DFT results

| crystal | space group | system | theory | remark | result | experiment |
|---|---|---|---|---|---|---|
| Fe2W2Ni | Cmmm | - | DFT-r2SCAN | - | electronic density of states near the Fermi level (within about 0.4 eV) 0.937 states/eV per atom | - |
| Fe7Co | Im-3m | - | DFT-PBEsol | doubtful | electronic density of states near the Fermi level (within about 0.4 eV) 0.768 states/eV per atom | - |
| CoNiSi4 | P-1 | neutral antisite nickel on the silicon sublattice (next to 1 Co and 3 Ni), 36-atom simulation cell | DFT-PBE | - | electronic density of states near the Fermi level (within about 0.4 eV) 0.312 states/eV per atom | - |
| Hf4AgZnGa6 | C2/m | - | DFT-PBEsol | - | electronic density of states near the Fermi level (within about 0.4 eV) 0.494 states/eV per atom | - |
| ordered Sn0.25Ge0.375Si0.375 | P3m1 | aluminum substituting for silicon (site 3 of 3), doped with 16.7% aluminum | DFT-PBE | - | electronic density of states near the Fermi level (within about 0.4 eV) 0.126 states/eV per atom | - |
| ordered Ta0.8Nb0.2C | R-3m | boron substituting for carbon (site 2 of 3), doped with 20% boron | SCAN | - | electronic density of states near the Fermi level (within about 0.4 eV) 0.307 states/eV per atom | - |
| Ga3NAs2 | P3m1 | selenium substituting for arsenic (site 2 of 2), 1 of 8 replaced | PBE+D3(BJ) | - | electronic density of states near the Fermi level (within about 0.4 eV) 0.096 states/eV per atom | - |
| SnSi4C | P3m1 | ε_biaxial = -1.6%, strain plane (0001) in the ordered-cell basis | DFT-PBEsol | - | electronic density of states near the Fermi level (within about 0.4 eV) 0.268 states/eV per atom | - |
| ZrAl3 | C2/m | Ti substituting for Zr, 1 in 8 | DFT-r2SCAN | - | electronic density of states near the Fermi level (within about 0.4 eV) 0.263 states/eV per atom | - |
| vanadium(IV) selenide | P-3m1 | arsenic substituting for selenium, 1 of 18 replaced | PBE+D3(BJ) | - | electronic density of states near the Fermi level (within about 0.4 eV) 0.649 states/eV per atom; degree of spin polarisation around E_F 3.76 %; max. atomic spin moment m_s 0.590 Bohr magnetons | - |
| ordered Sn0.125Ge0.625Si0.25 | P3m1 | gallium substituting for tin, 1 of 4 replaced | DFT-PBE | - | electronic density of states near the Fermi level (within about 0.4 eV) 0.095 states/eV per atom | - |
| nickel monophosphide | Pbca | (010) slab, film thickness 6.9 Å | DFT-PBE | - | electronic density of states near the Fermi level (within about 0.4 eV) 0.473 states/eV per atom | - |
| ZrTaC2 | P4/mmm | neutral oxygen interstitial defect, -1.6% biaxial strain in the (001) plane, 32-atom supercell | DFT-PBE | - | electronic density of states near the Fermi level (within about 0.4 eV) 0.265 states/eV per atom | - |
| TiTaAl4 | Amm2 | neutral Al vacancy (site 1 of 4), 36-atom cell | DFT (LDA) | - | electronic density of states near the Fermi level (within about 0.4 eV) 0.438 states/eV per atom | - |
| orthorhombic platinum monosilicide | - | (010) slab, film thickness 7.2 Å | DFT-PBEsol | - | electronic density of states near the Fermi level (within about 0.4 eV) 0.393 states/eV per atom | - |
| Co | Fm-3m | - | DFT-r2SCAN | - | electronic density of states near the Fermi level (within about 0.4 eV) 0.746 states/eV per atom; degree of spin polarisation around E_F -65.87 %; max. atomic spin moment m_s 1.943 Bohr magnetons | Co (cubic close-packed (fcc), nanocrystalline, Fm-3m): ordered moment 1.8 μB (film, 21.6 nm, for Co, 300 K, SQUID magnetometry) |